{"formula": "Cs3HF2", "sg": "P-3m1", "xc": "DFT (r2SCAN)", "V/N [Å3/atom]": 29}
{"formula": "CoIrSb2Te2", "sg": "P21", "xc": "ωB97X", "computed VBM–CBM gap [eV]": 4.8}
{"formula": "LiAlS2", "sg": "R-3m", "xc": "AM05", "V/N [Å3/atom]": 19}
{"formula": "rhombohedral Sb2Te3", "sg": "R-3m", "xc": "HSE06+D3(BJ)", "computed direct gap Eg,dir [eV]": 0.181}
{"formula": "HfNiBi", "sg": "F-43m", "case": "+3% biaxial strain in the (110) plane, other dimensions held", "xc": "DFT-PBEsol", "lowest zone-center optical phonon frequency (negative if imaginary) [cm⁻¹]": 115.6}
{"formula": "PbMnF6", "sg": "R-3", "xc": "DFT (r2SCAN)", "V/N [Å3/atom]": 15}
{"formula": "SrAg2GeSi", "sg": "I4mm", "xc": "r²SCAN+D3(BJ)", "N(E) within ~0.2 eV of EF [states/eV per atom]": 0.287}
{"formula": "AcZn2PAs2N2", "sg": "Fmm2", "xc": "HISS+SOC", "computed VBM–CBM gap [eV]": 0.6}
{"formula": "Ni2CuIn", "sg": "P4/mmm", "xc": "DFT-PBEsol", "bulk resistivity × MFP, directional mean [10⁻¹⁶ Ω m²]": 15.87, "ρ0λ within the basal plane [10⁻¹⁶ Ω m²]": 20.25, "out-of-plane (c-axis) ρλ product [10⁻¹⁶ Ω m²]": 11.07, "energy difference ΔE with respect to the I4/mmm phase [meV atom⁻¹]": 8.80, "Hill-averaged Poisson ratio": 0.311, "isotropic aggregate VP [km s⁻¹]": 5.211}
{"formula": "Cd2Zr3O8", "sg": "C2/m", "xc": "PBE0", "computed direct gap Eg,dir [eV]": 5.694, "Voigt–Reuss–Hill shear modulus [GPa]": 36.52, "E_VRH [GPa]": 99.81, "Hill-averaged Poisson ratio": 0.366, "isotropic aggregate VP [km s⁻¹]": 5.537, "vt (polycrystal) [km s⁻¹]": 2.543}
{"formula": "Mg4TaNbN6", "sg": "C2", "xc": "DFT-PBEsol", "computed direct gap Eg,dir [eV]": 1.308}
{"formula": "SrMgZnAl", "sg": "F-43m", "case": "at 1.5 GPa", "xc": "HISS+SOC", "computed VBM–CBM gap [eV]": 0.0}
{"formula": "Al4PAsSb2", "sg": "Amm2", "xc": "DFT-PBEsol", "hole effective mass (harmonic mean over directions) [m_e]": 0.213, "Voigt–Reuss–Hill shear modulus [GPa]": 34.54, "E_VRH [GPa]": 87.91, "Hill-averaged Poisson ratio": 0.273, "Vickers hardness HV from an empirical formula [GPa]": 5.216}
{"formula": "Ba3MgC4N8", "sg": "R-3m", "xc": "DFT (r2SCAN)", "effective mass of electrons [m_e]": 0.59}
{"formula": "TaTiMo4", "sg": "P-3m1", "xc": "DFT (r2SCAN)", "computed VBM–CBM gap [eV]": 0.0}
{"formula": "L12 MnPt3", "xc": "OFR2", "net spin moment [μB/atom]": 1.1, "lab value": "saturation moment per atom = 1.03 μB (Cu3Au type, 77 K)"}
{"formula": "trigonal silver dicyanamide (AgC2N3)", "case": "+3% uniaxial strain along [1-100]", "xc": "r²SCAN+D4", "remark": "without LO-TO splitting", "highest phonon wavenumber at q = 0 (without LO–TO splitting) [cm⁻¹]": 2404}
{"formula": "kotulskite (palladium monotelluride)", "case": "-0.5% biaxial strain in the (0001) plane", "xc": "WC", "N(E) within ~0.2 eV of EF [states/eV per atom]": 0.524, "average vF [10⁵ m/s]": 5.730}
{"formula": "ordered Sr0.5Ba0.5O2", "sg": "C2/m", "xc": "DFT (r2SCAN)", "remark": "without LO-TO splitting", "highest phonon wavenumber at q = 0 (without LO–TO splitting) [cm⁻¹]": 913}
{"formula": "BaRh2P2", "sg": "I4/mmm", "xc": "PET-OMAD-S (machine-learned potential)", "elastic stiffness c44 [GPa]": 41.57, "Hill-averaged Poisson ratio": 0.260, "isotropic aggregate VP [km s⁻¹]": 4.668, "vt (polycrystal) [km s⁻¹]": 2.660, "elastic-constant Debye temperature TD [K]": 328.6, "lab value": "Debye temperature = 268 K (polycrystal, calorimetric, T^3 term of the specific heat)"}
{"formula": "ZrTaFeAl3", "sg": "R3m", "xc": "hybrid DFT (HSE06)", "remark": "without LO-TO splitting", "highest phonon wavenumber at q = 0 (without LO–TO splitting) [cm⁻¹]": 511}
{"formula": "Au2HgGeTe4", "sg": "I-42m", "xc": "vdW-DF-cx", "remark": "doubtful: it includes the strain energy of another functional's geometry", "enthalpy of formation [eV/atom]": 0.0}
{"formula": "ordered Sc0.5In0.5N", "sg": "P3m1", "case": "at 4 GPa", "xc": "PET-OMat-S (machine-learned potential)", "V/N [Å3/atom]": 15}
{"formula": "RbCsSc2S4", "sg": "P-6m2", "xc": "DSH", "computed VBM–CBM gap [eV]": 3.5}